[DFT (PBEsol)] Hf1 Nb1 O6 Pb2 (P4/mmm): D(E) averaged from about 0.2 eV below to about 0.2 eV above EF = 0.335 states/eV per atom
[DFT (PBEsol)] Al1 Mn1 Pt1 Sn1 (F-43m), constrained to the MnNiAlSn lattice: D(E) averaged from about 0.2 eV below to about 0.2 eV above EF = 0.673 states/eV per atom, average Fermi velocity = 2.713 10⁵ m/s, spin polarisation of the electronic states near the Fermi level = -67.52 %, highest spin moment of any atom = 3.282 Bohr magnetons
[DFT (PBEsol)] Cl6 Cs2 Ga1 Li1 (R-3m): crystal density = 3.561 g cm⁻³, average nearest-neighbor distance = 2.636 Å, a-axis length = 7.143 Å, unit cell dimension c = 35.15 Å, ⟨dNN⟩ (Ga site, 6-fold coordination) = 2.383 Å
[DFT (PBE)] Bi1 Cu1 In1 Zr1 (P4/nmm), -2% biaxial strain parallel to (001) (remark: doubtful): average in-plane stress (σxx + σyy)/2 (tensile > 0) = -3.333 GPa
[DFT (PBEsol)] As1 O6 Pb1 Sb1 (P-31c), +2.4% biaxial strain parallel to (0001): CBM effective mass = 0.38 m0
[GW (G₀W₀@PBE)] La1 Na1 O6 Zr2 (Fm-3m) (remark: doubtful: the step to a band edge, which was taken from another method's bands, may not hold here): calculated electronic band gap = 3.97 eV
[DFT (PBEsol)] Al2 Cu2 Ga1 (P3m1), at 6 GPa: cell volume per atom = 13.8 Å^3/atom
[DFT (PBEsol)] iron monosulfide (P4/nmm) (remark: not the ground state; doubtful: it relaxed to a cell whose proportions differ from the given one's by over 8%): cell volume per atom = 13.3 Å^3/atom [observed: volume = 16.98 Å³/atom (diffraction)]
[DFT (PBEsol)] TiIrPb (P-62m), at 2 GPa: D(E) averaged from about 0.2 eV below to about 0.2 eV above EF = 0.900 states/eV per atom
[HSE06@PBE] GeSb2SeTe3, sheet (remark: doubtful: the step to a band edge, which was taken from another method's bands, may not hold here): conduction band minimum below the vacuum level = 3.90 eV
[PET-OMAD-S (machine-learned potential)] Cd2 Zn1 (I4/mcm): E_form = 0.02 eV/atom
[DFT (PBE)] Br1 Cl1 Na2 (P4/mmm): cell volume per atom = 23.7 Å^3/atom
[PBE+U] barium ferroniobate (P4/mmm) (remark: not the ground state): D(E) averaged from about 0.2 eV below to about 0.2 eV above EF = 0.042 states/eV per atom, spin polarisation of the electronic states near the Fermi level = 46.05 %, highest spin moment of any atom = 4.196 Bohr magnetons
[DFT (PBEsol)] Ag1 Br2 Na1 (P4/mmm): static εr = 11.4
[PBE0@PBE] BaCdBiF (P4/nmm), +2% uniaxial strain along [001]: calculated minimum vertical band gap = 1.510 eV
[PW91] Al1 As1 O3 (R3m): directionally averaged hole effective mass (harmonic mean) = 1.443 m0